* MnFeNiGa (space group F-43m), at 10 GPa: r2SCAN total magnetic moment per atom 1.02 μ_B/atom [experiment: MnFeNiGa (F-43m) at ambient pressure: saturation moment per atom = 0.8625 μB (5 K, SQUID magnetometry)]
* BaInPdCd (space group #160): HSEsol (remark: without LO-TO splitting) highest phonon wavenumber at q = 0 (without LO–TO splitting) 157 cm⁻¹
* PtAl₃ (space group #166): PBEsol density of states N(E) averaged over approximately EF ± 0.2 eV 0.292 states/eV per atom, mean Fermi speed 7.071 10⁵ m/s
* La2Mn2O3S2 (space group I4/mmm): HSE06 (remark: not the ground state) calculated bandgap energy 2.32 eV